Computed values

WRu (R-3m), (11-20) surface, 5.5 Å film
functional: r²SCAN+SOC
remark: doubtful: it includes the strain energy of another functional's geometry
surface energy: 2.92 J/m2

Ca<sub>2</sub>Pd<sub>3</sub>AuSi<sub>4</sub> (C222, No. 21)
functional: DFT-PBEsol
volume: 17.4 Å³/atom

sudburyite (PdSb), (10-10) surface, film 7.0 angstroms in thickness
functional: PET-MAD-S 1.6 (machine-learned potential)
surface energy: 0.72 J/m2

HfZrGeSiO8 (I-4)
functional: r²SCAN+rVV10
electron effective mass: 2.24 m_e

LaNiSi (I4<sub>1</sub>md, No. 109), (100) surface, film 8.4 angstroms in thickness
functional: DFT-PBE
mean distance to the nearest neighbour: 2.540 Å
distance between the film's outermost nuclei: 6.335 Å
shortest distance between two atoms: 2.241 Å

B20 CoGe (P213), (001) surface, 7.0 Å film
functional: DFT-r2SCAN
mean distance to the nearest neighbour: 2.331 Å
distance between the film's outermost nuclei: 5.438 Å
shortest distance between two atoms: 2.299 Å

CdSnO3 (C2/m), (001) surface, 7.0 Å film
functional: DFT-PBEsol
electron affinity: 6.32 eV

CuInSTe (R3m, No. 160), (11-20) surface, film 8.4 angstroms in thickness
functional: vdW-DF-cx
remark: doubtful: it includes the strain energy of another functional's geometry
surface energy: 0.40 J/m2

Ti<sub>2</sub>CTeSe (Cmcm, No. 63)
functional: PET-MAD-S 1.6 (machine-learned potential)
remark: doubtful: it includes the strain energy of another functional's geometry
energy of mixing from Ti2CTe2 and Ti2CSe2 in the I4/mmm structure: -8.543 meV/atom

α-Zr (P63/mmc), (0001) surface, 10.3 Å film
functional: DFT-PBE
work function: 4.17 eV
measured: Zr (P63/mmc): work function = 4 eV (approximate mid-value of reported values)

CsCl-type TiZn
functional: DFT-PBEsol
lattice constant a: 3.098 Å
density: 6.322 g/cm³
mean distance to the nearest neighbour: 2.683 Å
shortest distance between two atoms: 2.683 Å
measured: a = 3.146 Å (B2 (CsCl type))

TaC, film, in (001) orientation,, about 11 Å thick, with niobium in place of the outermost tantalum
functional: optB88-vdW
density of states within about 0.2 eV of the Fermi level: 0.343 states/eV per atom

β-ZrSi (Cmcm), (110) surface, 10.5 Å film
functional: DFT (LDA)
work function: 3.09 eV

Cd<sub>5</sub>S<sub>3</sub>Se<sub>2</sub> (R3m, No. 160)
functional: mBJ
computed widest gap near the Fermi level: 2.087 eV
computed gap between filled and empty levels: 2.087 eV

TiAu<sub>4</sub> (I4/m, No. 87), (001) surface, film 5.9 angstroms in thickness
functional: DFT-PBEsol
mean distance to the nearest neighbour: 2.780 Å
distance between the film's outermost nuclei: 3.954 Å
shortest distance between two atoms: 2.710 Å

TaMoS4, sheet
functional: MS2
work function: 6.11 eV

hcp Hf (P6<sub>3</sub>/mmc, No. 194)
functional: DFT-PBE
density of states within about 0.2 eV of the Fermi level: 0.794 states/eV per atom
mean Fermi velocity: 3.986 10⁵ m/s

Pd3Ni3GeSi2 (P3), As substituting for Si (next to 3 Ni and 6 Pd), 1 in 6
functional: AM05
remark: doubtful: it includes the strain energy of another functional's geometry
substitution energy: 1.07 eV

AgCuGeSe<sub>3</sub> (Cm, No. 8), (010) surface, film 6.2 angstroms in thickness
functional: DFT-PBE
surface energy: 0.23 J/m2

LiF, (001) surface, film 16.0 angstroms in thickness
functional: DFT-PBEsol
surface energy: 0.35 J/m2
measured: LiF (Fm-3m): surface energy = 0.34 J/m² (single crystal)

Zn<sub>2</sub>SSe (R3m, No. 160), (11-20) surface, film 7.9 angstroms in thickness
functional: DFT-HSE06
ionization potential: 6.57 eV

PbSi<sub>5</sub>GeC<sub>5</sub> (Cm, No. 8)
functional: rSCAN
remark: doubtful: it includes the strain energy of another functional's geometry
formation energy: 0.35 eV/atom

InGa3O6 (R3), Sc substituting for In, 1 in 4
functional: AM05
remark: doubtful: it includes the strain energy of another functional's geometry
substitution energy: -5.07 eV

C-type Lu<sub>2</sub>Si<sub>2</sub>O<sub>7</sub>
functional: DFT-PBE
computed band gap: 4.89 eV
measured: optical gap = 7.15 eV (10 K, exciton peak in synchrotron VUV luminescence excitation)